DFT-PBEsol run on HfO4Si [Pmc2_1] finished: calculated smallest direct gap = 5.097 eV
HSE06@PBE run on CdSSeZn [R3m], ε_biax = +1% in the (0001) plane finished: calculated smallest direct gap = 1.547 eV; vs experiment: Cd0.5Zn0.5S0.5Se0.5 (wurtzite, P63mc): band gap = 2.45 eV (film, 300 K, optical transmission)
DFT-PBE run on La2LuO6Sc [Cm] finished: calculated smallest direct gap = 3.362 eV
optB88-vdW run on ScN [P63mc], on the lattice of GaN finished: calculated smallest direct gap = 3.045 eV; vs experiment: unstrained ScN (rock-salt, Fm-3m): smallest direct gap = 2.1 eV
GW (G0W0@PBE) run on PbSe [Cmcm] finished: calculated smallest direct gap = 1.208 eV; vs experiment: PbSe (rocksalt, Fm-3m): smallest direct gap = 0.29 eV (300 K)
mBJ run on TiSiC2 [P63mc], +3% biaxial strain in the (0001) plane finished: calculated smallest direct gap = 1.343 eV
PBE+D3 run on wurtzite AlN [P6_3mc], in the GaN lattice finished: calculated smallest direct gap = 3.248 eV; vs experiment: unstrained AlN (wurtzite, P63mc): band gap = 6.2 eV (298 K)
GW (G0W0@PBE) run on ordered Sr0.5Ca0.5O [P4/mmm] finished: calculated smallest direct gap = 5.349 eV
DFT-HSE06 run on LiNbO3 [P2_1/c] finished: calculated smallest direct gap = 4.950 eV; vs experiment: LiNbO3 (R3c): smallest direct gap = 3.8 eV (single crystal, optical absorption)
DFT-HSE06 run on rutile F2Mg, uniaxial [110] strain of -0.8% finished: calculated smallest direct gap = 9.184 eV; vs experiment: unstrained F2Mg (P42/mnm): band gap = 12.4 eV (reflectance)
r²SCAN0 run on ScLaBiAlO6 [R3] finished: calculated smallest direct gap = 4.801 eV
GW (G0W0@PBE) run on CuAu-ordered In0.5Ga0.5P [P-4m2] finished: calculated smallest direct gap = 1.313 eV; vs experiment: In0.5Ga0.5P (alloy, F-43m): band gap = 1.9 eV (298 K, direct, random alloy (disordered Ga/In))
DFT-r2SCAN run on ordered In0.25Sc0.75N [Pmm2], +3% biaxial strain in (001), no Poisson relaxation finished: calculated smallest direct gap = 1.604 eV
PBE0@PBE run on AsK4PZn [R3m], uniaxial [11-20] strain of +3% finished: calculated smallest direct gap = 2.121 eV
PBE+D3 run on Cd3O5Si [P4/nmm] finished: calculated smallest direct gap = 1.037 eV
PBE0@PBE run on Mg2Zn4S3Te3 [P3m1] finished: calculated smallest direct gap = 2.227 eV
GW (G0W0@LDA) run on t-O2Zr finished: calculated smallest direct gap = 5.855 eV; vs experiment: O2Zr (tetragonal, P42/nmc): smallest direct gap = 5.87 eV (film, nanostructure, 5 nm layers in Al2O3 nanolaminate, Al2O3 absorption subtracted, optical transmission and reflection)
DFT-HSE06 run on ordered ZnS0.8Te0.2 [I-4m2], ε_biax = +1.5% in the (001) plane finished: calculated smallest direct gap = 2.352 eV
HSE06@PBE run on Sr2ZnTeO6 [C2/m], +1.5% biaxial strain in the (001) plane finished: calculated smallest direct gap = 3.074 eV; vs experiment: unstrained Sr2ZnTeO6 (C2/m): band gap = 4.14 eV (powder, 298 K, diffuse reflectance)
HSE06@PBE run on Na2HgO2 [I4/mmm], +2.4% biaxial strain in the (001) plane finished: calculated smallest direct gap = 3.370 eV
B3LYP run on GeMgO6Si2 [R3], in the MgGeTi2O6 lattice finished: calculated smallest direct gap = 4.255 eV
DFT-PBE run on Ba2CaMoO6 [Fm-3m] finished: calculated smallest direct gap = 2.152 eV
DFT-PBE run on CaO2Zn [I4_1/amd] finished: calculated smallest direct gap = 3.168 eV
revPBE+D3 run on Al3As2BP2 [Pmm2] finished: calculated smallest direct gap = 0.718 eV